## Ge2 Si1 Sn1 (P3m1, No. 156), uniaxially strained by +2.4% along [11-20]
PET-MAD-S 1.6+D3(BJ) (machine-learned potential) results
remark: without LO-TO splitting
highest zone-center phonon: 386 cm-1

## Ge1 Se1 Sn1 Te1 (Pmn2₁, No. 31), uniaxially strained by +2% along [001]
GW (G0W0 from PBE) results
theoretical band gap: 0.5 eV

## Ni1 Ru3 (P-6m2, No. 187)
r2SCAN results
remark: without LO-TO splitting
highest zone-center phonon: 274 cm-1

## Ge1 O8 Si1 Sn2 (C2, No. 5), uniaxially strained by -3% along [100]
PBEsol results
longest distance from O to its first shell of neighbours: 1.970 Å

## Pt3Se4Te2, sheet
AM05 results
remark: doubtful
work function: 4.7 eV

## In1 Ir1 Pt2 (P4/mmm, No. 123)
PBEsol results
elastic Debye temperature: 303.8 K

## K3 Na1 O6 Te2 (P-3, No. 147), under biaxial strain of -3.6% in the (0001) plane, other dimensions fixed
PBE+D3(BJ) results
theoretical band gap: 3.4 eV

## Bi2 Sb2 Se1 Te5, sheet, +3% uniaxial strain along the shortest lattice vector
HSE06+D3(BJ) results
remark: doubtful: the k-points may have missed a band edge, or a crossing of bands
ionization potential: 5.5 eV

## S5 Se1 Sn3 (P3m1, No. 156), -1.5% isotropic strain within the (0001) plane
r2SCAN+D3(BJ) results
electron effective mass: 0.37 m_e

## elemental silicon-XII, uniaxially strained by +1% along [0001]
r2SCAN results
remark: without LO-TO splitting
highest zone-center phonon: 476 cm-1
experiment: unstrained Si (diamond cubic, Fd-3m): highest zone-centre phonon = 520 cm⁻¹ (single crystal, micro-Raman)

## PbSi6C (P1)
PET-OMat-S (machine-learned potential) results
bulk modulus: 86 GPa

## Cr1 N3 Ti2 (P-3m1, No. 164), in the unit cell of Ti₂MoN₃
WC results
theoretical band gap: 0.0 eV